Computed values

Task: estimate the r²SCANh result for tetragonal Sr2TiSnO6 (space group #87).
Answer: formation energy per atom -3.0 eV/atom

Q: What does r²SCAN+rVV10 give for trigonal Bi4Te3 (space group #164)?
A: The formation energy per atom is -0.2 eV/atom.

Task: estimate the GGA-PBE result for tetragonal Rb2Cu2TiSe4 (space group #132).
Answer: formation energy per atom -1.0 eV/atom

Task: estimate the r²SCAN result for LiRhSiO4 (space group Pnma).
Answer: formation energy per atom -2.1 eV/atom

Task: estimate the GGA-PBE result for tetragonal VNi8 (space group #139).
Answer: formation energy per atom -0.1 eV/atom

Task: estimate the r²SCAN+rVV10 result for hexagonal RbSrBi (space group #189).
Answer: formation energy per atom -0.8 eV/atom

Task: estimate the r²SCAN result for cubic Nb4Ir4Ga4Al (space group #215).
Answer: formation energy per atom -0.6 eV/atom

Task: estimate the PBE+U result for orthorhombic MnUO4 (manganese uranate) (space group #65).
Answer: formation energy per atom -3.0 eV/atom

Task: estimate the r²SCAN result for rhombohedral LiFeS2 (space group #146).
Answer: formation energy per atom -0.9 eV/atom

Task: estimate the r²SCAN result for NaLa(O2)2 (space group I-42d).
Answer: formation energy per atom -1.9 eV/atom

Q: What does GGA-PBE give for EuO2H (space group R-3m)?
A: The formation energy per atom is -2.1 eV/atom.

Task: estimate the r²SCAN result for monoclinic PbAuI3 (space group #12).
Answer: formation energy per atom -0.4 eV/atom

Task: estimate the r²SCAN+rVV10 result for orthorhombic NaTlHg2F6 (space group #26).
Answer: formation energy per atom -1.9 eV/atom

Task: estimate the GGA-PBE result for hexagonal TmCuSi (space group #194).
Answer: formation energy per atom -0.7 eV/atom

Task: estimate the r²SCAN+rVV10 result for rhombohedral AgBiSe2 (silver bismuth selenide) (space group #166).
Answer: formation energy per atom -0.3 eV/atom
As measured, AgBiSe2 (P-3m1) has a formation enthalpy of -94.1 kJ/mol (298 K, EMF).

Q: What does r²SCAN give for monoclinic Na3Mg2SbO6 (space group #12)?
A: The formation energy per atom is -2.2 eV/atom.

Q: What does r²SCAN give for tetragonal ZrNiC2 (space group #129)?
A: The formation energy per atom is -0.3 eV/atom.

Q: What does r²SCAN give for tetragonal SrLaMn2O6 (half-doped LSMO) (space group #139)?
A: The formation energy per atom is -2.8 eV/atom.

Q: What does r²SCAN give for Y3CoGe7 (space group Amm2)?
A: The formation energy per atom is -0.6 eV/atom.

Task: estimate the revPBE+D3 result for monoclinic (C4H8O2)(Cl2) (space group #12).
Answer: formation energy per atom -0.3 eV/atom

Q: What does r²SCAN give for monoclinic Na2Ag2O3 (space group #12)?
A: The formation energy per atom is -0.8 eV/atom.

Task: estimate the HSE result for cubic La3SnN (space group #221).
Answer: formation energy per atom -1.1 eV/atom

Task: estimate the r²SCAN result for cubic K2NaBF6 (space group #225).
Answer: formation energy per atom -2.9 eV/atom

Q: What does r²SCAN give for hexagonal ScAl3C3 (space group #194)?
A: The formation energy per atom is -0.5 eV/atom.

Q: What does r²SCAN give for Ca5SiSb2 (space group R-3m)?
A: The formation energy per atom is -0.9 eV/atom.

Task: estimate the r²SCAN result for CsVN2 (space group Cmce).
Answer: formation energy per atom -0.9 eV/atom

Task: estimate the r²SCAN result for tetragonal Li3AlN2 (lithium aluminum nitride) (space group #122).
Answer: formation energy per atom -0.9 eV/atom
In experiments on Li3AlN2 (Ia-3), the formation enthalpy is -568 kJ/mol, or -0.981 eV/atom (298 K, calorimetry).

Task: estimate the r²SCAN+rVV10 result for orthorhombic Cu2GaTe3 (space group #44).
Answer: formation energy per atom -0.2 eV/atom

Task: estimate the r²SCAN+D4 result for C2ONSF (space group Pnma).
Answer: formation energy per atom -0.4 eV/atom

Task: estimate the r²SCAN+rVV10 result for orthorhombic FeCoPt2 (space group #44).
Answer: formation energy per atom -0.3 eV/atom

Task: estimate the GGA-PBE result for hexagonal Sc3Hf3CoGa2 (space group #189).
Answer: formation energy per atom -0.4 eV/atom

Task: estimate the r²SCAN result for tetragonal ErFe4P2 (space group #136).
Answer: formation energy per atom -0.7 eV/atom